Computed values

When Bi2Sb2Se3Te3 in Pm (-0.5% biaxial strain in the (001) plane) is calculated with PBE+D3(BJ), the unit cell dimension a is 7.249 Å, the b lattice parameter is 4.180 Å, the cell length c is 10.19 Å, the calculated density is 7.096 g/cm³, the mean nearest-neighbor separation is 2.907 Å and the smallest first-neighbour distance of bismuth is 2.867 Å.
When AlGaIn₂N₄ in P3m1 (external pressure of 12 GPa) is calculated with PBE, the unit cell dimension a is 3.281 Å, the cell length c is 10.85 Å, the calculated density is 6.277 g/cm³, the mean nearest-neighbor separation is 1.948 Å, the smallest first-neighbour distance of aluminum is 1.838 Å and the maximum first-shell bond length around aluminum is 1.965 Å.
When Sn₂NiCu₃Ag₂ in Pm (under uniaxial strain of +2% in the [001] direction) is calculated with PBEsol, the unit cell dimension a is 4.937 Å, the b lattice parameter is 4.384 Å, the cell length c is 5.596 Å, the calculated density is 9.633 g/cm³, the mean nearest-neighbor separation is 2.651 Å and the smallest first-neighbour distance of silver is 2.657 Å.
When Ge3Si3N8 in R3 is calculated with PBEsol, the unit cell dimension a is 9.373 Å, the cell length c is 5.755 Å, the calculated density is 4.712 g/cm³, the mean nearest-neighbor separation is 1.765 Å, the smallest first-neighbour distance of nitrogen is 1.734 Å and the maximum first-shell bond length around nitrogen is 1.857 Å.
We ran PBE on a two-dimensional structure of ordered Hf₀.₅Zr₀.₅S₂ (uniaxial ε = +3.6% along the shortest lattice translation) and found that its unit cell dimension a is 3.807 Å, its b lattice parameter is 6.317 Å, its mean nearest-neighbor separation is 2.556 Å, its vertical distance between the top and bottom atoms is 2.845 Å, its smallest first-neighbour distance of sulfur is 2.548 Å and its maximum first-shell bond length around sulfur is 2.596 Å.
When NiAs-type molybdenum mononitride (under uniaxial strain of -1% in the [11̄00] direction) is calculated with LDA, the unit cell dimension a is 2.801 Å, the cell length c is 5.625 Å, the calculated density is 9.495 g/cm³, the mean nearest-neighbor separation is 2.146 Å, the smallest first-neighbour distance of nitrogen is 2.146 Å and the maximum first-shell bond length around nitrogen is 2.148 Å. Measurements on unstrained MoN (phase not stated) find a density of 9180 kg/m³.
When Ni₅Pd₃Si₈ in Cm (under uniaxial strain of -1.5% in the [001] direction) is calculated with PBE, the unit cell dimension a is 10.66 Å, the b lattice parameter is 6.883 Å, the cell length c is 7.809 Å, the calculated density is 6.549 g/cm³, the mean nearest-neighbor separation is 2.331 Å and the smallest first-neighbour distance of silicon is 2.263 Å.
We ran PBEsol on CuNaO in I4/mmm and found that its unit cell dimension a is 8.741 Å, its cell length c is 4.700 Å, its calculated density is 3.793 g/cm³ and its mean nearest-neighbor separation is 2.002 Å. Measurements on it find a = 8.861, c = 4.666 Å (diffraction).
We ran PBEsol on CdHgSr₄Ge₂ in R3̄m (external pressure of 2 GPa) and found that its unit cell dimension a is 5.373 Å, its cell length c is 26.32 Å, its calculated density is 6.124 g/cm³, its mean nearest-neighbor separation is 3.278 Å, its smallest first-neighbour distance of mercury is 3.271 Å and its maximum first-shell bond length around mercury is 3.283 Å.
When wurtzite zinc oxide (under uniaxial strain of +1% in the [112̄0] direction) is calculated with PBE, the unit cell dimension a is 3.285 Å, the cell length c is 5.291 Å, the calculated density is 5.428 g/cm³, the mean nearest-neighbor separation is 2.005 Å, the smallest first-neighbour distance of zinc is 2.005 Å and the maximum first-shell bond length around zinc is 2.013 Å. In experiments on unstrained ZnO (P63mc), the density is 5.61 g/cm³ (theoretical density). In experiments on unstrained ZnO (wurtzite, P63mc), a = 3.249, c = 5.205 Å (synthetic).
When W₂Nb₅TiC₄ in Pm is calculated with PBEsol, the unit cell dimension a is 4.846 Å, the b lattice parameter is 3.056 Å, the cell length c is 10.68 Å, the calculated density is 9.743 g/cm³, the mean nearest-neighbor separation is 2.137 Å and the lattice parameter β (conventional cell) is 90.00 degrees.
We ran PBEsol on Ta5MoC6 in C2/m (at 20 GPa) and found that its unit cell dimension a is 15.98 Å, its b lattice parameter is 3.078 Å, its cell length c is 5.325 Å, its calculated density is 14.42 g/cm³, its mean nearest-neighbor separation is 2.169 Å and its smallest first-neighbour distance of molybdenum is 2.169 Å.